Computed values

CrVF6 [R-3] | CHGNet 0.3.0 (machine-learned potential) | volume 13.1 Å³/atom
LaYSbBi [R3m, no. 160], +2% uniaxial deformation along [11-20] | PET-MAD-S 1.6 (machine-learned potential) | volume 33.6 Å³/atom
tialite (dialuminium titanium pentaoxide) | MACE-MPA-0 (machine-learned potential) | volume 10.5 Å³/atom
MoPO5 [C2/c, no. 15] | r²SCAN | volume 12.3 Å³/atom [expt.: MoPO5 (Cc): volume 12.23 Å³/atom (300 K, diffraction)]
Al3B4N6As [R3m, no. 160] | PET-MAD-S 1.6 (machine-learned potential) | volume 8.9 Å³/atom
RuCu3Al3 [R3m] | vdW-DF2 | volume 14.8 Å³/atom
CsLi2I3 [P-4m2] | SevenNet-0 (machine-learned potential) | volume 39.3 Å³/atom
AlGaIn5Sb7 [R3m, no. 160] | GGA-PBEsol | volume 26.2 Å³/atom
Ti3N [P6322, no. 182] | r²SCAN | volume 13.8 Å³/atom
Sc3InGa2Al4P10 [C2] | r²SCAN | volume 22.5 Å³/atom
ordered Mg0.25Hg0.5Zn0.25Te [R3m, no. 160], R3m site ordering, fraction of unlike pairs = 20% | HSE | volume 33.3 Å³/atom
CuCoO4 [I41md, no. 109], under an applied pressure of 16 GPa | GGA-PBEsol | volume 8.4 Å³/atom
Ag2Te [Cmcm] | r²SCAN | volume 26.7 Å³/atom [expt.: Ag2Te (P21/c): volume 22.56 Å³/atom (297 K, diffraction)]
GaAuSc [C2/m, no. 12] | PET-OMAD-S (machine-learned potential) | volume 17.9 Å³/atom
InSb (indium monoantimonide) [Cmcm, no. 63], -1% equibiaxial strain in (100) | DFT-LDA | volume 26.6 Å³/atom [expt.: unstrained InSb (F-43m): volume 34.12 Å³/atom (diffraction)]
Ni4CuCo3 [Cm, no. 8], +3% equibiaxial strain in (001) | MACE-MPA-0 (machine-learned potential) | volume 11.5 Å³/atom